Calculated properties

In experiments on unstrained La2O3 (Ia-3), the volume is 18.62 Å³/atom (diffraction). According to SevenNet-0 (machine-learned potential), hexagonal lanthanum sesquioxide (P-3m1) (-0.5% biaxial strain in the (0001) plane) has a volume of 16.6 Å³ per atom.
According to PET-MAD-S 1.6 (machine-learned potential), TiWO4 (I-4m2) (+2% biaxial strain in the (001) plane) (remark: without LO-TO splitting) has a top optical phonon of 574 cm⁻¹.
At the PBE+D3(BJ) level, Ta3VSe8 (P3m1) shows an energy of formation of -0.77 eV per atom.
Experimentally, TiO2 (anatase, I41/amd) has a band gap of 3.3 eV (powder, UV-vis diffuse reflectance). At the DFT (PBEsol) level, titanium(IV) oxide (Pnma) shows a theoretical band gap of 3.13 eV.
At the HSE06@PBE level, Hf5S6Se4 (Cm) shows a theoretical smallest direct gap of 1.439 eV.
According to DFT (PBE), CdZn2Te3 (I-4m2) (+3% shear strain between [001] and [110]) (remark: without LO-TO splitting) has a top optical phonon of 176 cm⁻¹.
According to SevenNet-0 (machine-learned potential), AlSc5N6 (C2/m) (-2% biaxial strain in the (001) plane) has an energy relative to the unstrained cell of 11.04 meV/atom and a mean in-plane stress, positive in tension of -8.354 GPa.
Experiment gives unstrained C (P63/mmc) a volume of 5.66 Å³/atom (diffraction). According to DFT (PBE), lonsdaleite (carbon) (P6_3/mmc) (-3% biaxial strain in the (10-10) plane) has a volume of 5.4 Å³ per atom.
According to DFT (PBEsol), HfZrO4 (P-4m2) has a lowest optical phonon at the zone centre (negative if imaginary) of 98.34 cm⁻¹, a mean electronic relative permittivity of 5.365, a long-wavelength refractive index (mean over directions) of 2.316 and a birefringence (extraordinary less ordinary index) of -0.115.
At the DFT (r2SCAN) level, SiO2 (P6222) (remark: doubtful: it includes the strain energy of another functional's geometry) shows an energy relative to the P212121 structure of 5.81 meV/atom.
As measured, Al0.5Ga0.5Sb (alloy, F-43m) has a Knoop hardness of 335 kgf/mm² (polycrystal). According to DFT (PBEsol), GaAlSb2 (P3m1) has an elastic constant C33 of 113.0 GPa, an elastic constant C44 of 23.27 GPa, a Poisson's ratio (Hill average) of 0.265, a Vickers hardness (empirical estimate) of 4.450 GPa, a longitudinal speed of sound in a polycrystal of 4.334 km/s and a transverse speed of sound in a polycrystal of 2.449 km/s.
At the DFT (PBEsol) level, NbLuS4 (I-4m2) (at 3 GPa) shows a lattice constant a of 4.959 Å, a lattice constant c of 10.45 Å, a density of 5.120 g/cm³, a mean distance to the nearest neighbour of 2.436 Å and a mean distance from the Lu site to its 6 nearest neighbours of 2.534 Å.
According to DFT (r2SCAN), ZrHfCo4Si4 (Cmmm) (+6.75% shear strain between [001] and [100]) has a density of states within about 0.2 eV of the Fermi level of 0.455 states/eV per atom.
According to DFT (PBE), Nb7Co6 (R-3m) (-1.5% biaxial strain in the (0001) plane) has a lattice constant a of 4.898 Å, a lattice constant c of 26.41 Å, a density of 9.116 g/cm³, a mean distance to the nearest neighbour of 2.540 Å, a shortest distance from Co to its first shell of neighbours of 2.393 Å and a longest distance from Co to its first shell of neighbours of 2.980 Å.
According to DFT (PBEsol), ZrSi5C6 (P3m1) has a density of 3.747 g/cm³, a mean distance to the nearest neighbour of 1.913 Å, a lattice constant a of 3.140 Å, a lattice constant c of 15.76 Å and a mean distance from the Zr site to its 4 nearest neighbours of 2.121 Å.
At the hybrid DFT (HSE06) level, a 2D slab of titanium(II) bromide shows an electron affinity of 4.09 eV.